First-principles data

Crystal	Symmetry	Functional	Mean atomic volume [Å^3/atom]	experimental value
Hg5 S1 Te4	Imm2, no. 44	Stillinger-Weber (force field)	32	-
Al1 Ga1 In2 Te4	P3m1, no. 156	PBE+D3(BJ)	32	-
Rb2Sn2O3	R-3m	DFT (PBE)	25	volume 23.07 Å³/atom (diffraction)
S1 Se1 Zn2	R3m, no. 160	DFT (PBEsol)	21	-